DFT results

According to DFT-PBEsol, the (11-20) face of NiFe (P-6m2, No. 187) (7.4-Å-thick slab) (remark: doubtful) has a degree of spin polarisation around EF of -68.34 %.
According to HSE06@PBE, the (110) face of zincblende cadmium selenide (F-43m, No. 216) (4.3-Å-thick slab) has an IP of 6.25 eV. Experiment gives CdSe (phase not stated) an ionisation energy of 6.62 eV (single crystal, (110) face, 1x1 surface).
According to PBE+D3(BJ), Mn substituting for Li in LiInO2 (P4/nmm) (under +1.5% of biaxial strain in the (001) plane (on the ordered crystal's own axes), 25% Mn) (remark: doubtful: the moment doesn't fit the electron count, so bands are partly filled on this k-mesh) has a net magnetic moment of the simulation cell (spin only) of 4.935 Bohr magnetons and a max. atomic spin moment ms of 4.155 Bohr magnetons.
At the HSE06@PBE level, a 2D form of SnPtS2Se2 (Pm, No. 6) (thickness of 2 layers) (remark: doubtful) shows an IP of 5.70 eV.
According to PBE+D3(BJ), 2H-tantalum disulfide has an average volume per atom of 18.9 Å3/atom. Experiment gives TaS2 (P63/mmc) a volume of 19.18 Å³/atom (diffraction).
At the GW (G0W0@PBE) level, B3 beryllium selenide shows a calculated VBM–CBM gap of 3.65 eV. Experiment gives BeSe (F-43m) a band gap of 4.3 eV (adamantine, 300 K).
At the DFT-r2SCAN level, the (110) surface of tetragonal GeS2 (I-42d) (11.8 Å film) shows an IP of 6.91 eV.
According to DFT-PBE, the (10-10) face of α-NaFeO2-type potassium bismuth sulfide (6.0-Å-thick slab) has a surface energy σ of 0.66 J m⁻².
At the MACE-MPA-0 (machine-learned potential) level, the (001) face of hydrophilite (calcium chloride) (8.2-Å-thick slab) (remark: doubtful) shows a surface energy σ of 0.33 J m⁻².
According to DFT-PBEsol, the (11-20) face of SnGeSeTe (R3m, No. 160) (6.3-Å-thick slab) has an IP of 4.56 eV.
At the PBE+D4 level, the (11-20) face of CuPt-ordered In2PAs (10.6-Å-thick slab) shows a calculated VBM–CBM gap of 0.91 eV.
At the PBEsol0 level, the point defect La_Ca (8-fold site) in Ca2SrMgSi2 (P21/c, No. 14) (1 in every 8 substituted) (remark: doubtful) shows a net magnetic moment of the simulation cell (spin only) of 0.000 Bohr magnetons and a max. atomic spin moment ms of 0.003 Bohr magnetons.
According to revPBE+D3, a 2D form of Ga2SeS (P3m1, No. 156) (thickness of 2 layers) (remark: doubtful) has a CBM depth below vacuum of 3.88 eV.
At the DFT (LDA) level, the (0001) face of SnO2 (tin dioxide) (P3221, No. 154) (8.3-Å-thick slab) shows an IP of 7.69 eV. Experiment gives SnO2 (rutile, P42/mnm) an ionisation energy of 8.5 eV.
According to HSE06+D3(BJ)-ATM, Y2ScGaN4 (R3m, No. 160) has a calculated widest DOS gap near the Fermi level EF of 1.527 eV and a calculated energy of the lowest unoccupied state relative to the highest occupied state of 1.527 eV.
At the DFT (LDA) level, Si3GeO8 (Immm) shows a density of 4.878 g/cm^3, an average nearest-neighbor distance ⟨dNN⟩ of 1.773 Å, a length of lattice vector a of 5.449 Å, a b-axis lattice constant of 5.944 Å, a cell length c of 5.988 Å and an average nearest-neighbor distance around Si (CN = 6) of 1.783 Å.
According to DFT (LDA), the (111) face of Au (gold) (Fm-3m, No. 225) (12.0-Å-thick slab) (remark: doubtful: it includes the strain energy of another functional's geometry) has a surface energy σ of 1.22 J m⁻². Experiment gives Au (fcc, Fm-3m) a mean surface energy of 1.4 J/m² (solid surface tension).
At the PBE+D3(BJ) level, a 2D form of AuBr (gold(I) bromide) (P42/ncm, No. 138) (layer count 1) shows a CBM depth below vacuum of 3.39 eV.
According to DFT-PBE, the neutral point defect v_O in LiCrO2 (lithium chromium oxide) (C2/m, No. 12) (32-site supercell, all Δμ = 0 relative to the elemental phases) has a formation energy E_f of 4.69 eV.
According to HSE06@PBE, the neutral point defect v_S (site 2 of 3) in Mo2S3Se (P-6m2, No. 187) (calculated in a cell of 36 atoms) has a calculated widest DOS gap near the Fermi level EF of 0.615 eV and a calculated energy of the lowest unoccupied state relative to the highest occupied state of 0.615 eV. In experiments on Mo2S3Se (alloy, P63/mmc), the optical gap is 1.79 eV (1 layer, photoluminescence).
According to HSE06@PBE, the (10-10) face of wurtzite gallium nitride (P63mc, No. 186) (5.6-Å-thick slab) has a CBM depth below vacuum of 3.63 eV. In the lab, the (10-10) surface of GaN (P63mc) shows an electron affinity of 4.06 eV ((10-10) face, scanning tunnelling spectroscopy in vacuum).
According to MACE-MPA-0 (machine-learned potential), NbCoPtSi2 (I-4m2, No. 119) has an average volume per atom of 13.7 Å3/atom.
According to HSE03, a sheet of HfSSe (P-3m1) (1 layer) (remark: doubtful) has an IP of 6.11 eV.
At the DFT-PBE level, Y substituting for Ta in TaMoS4 (P-6m2) (1 in 4) (remark: doubtful: it includes the strain energy of another functional's geometry) shows an energy of substitution of 0.49 eV.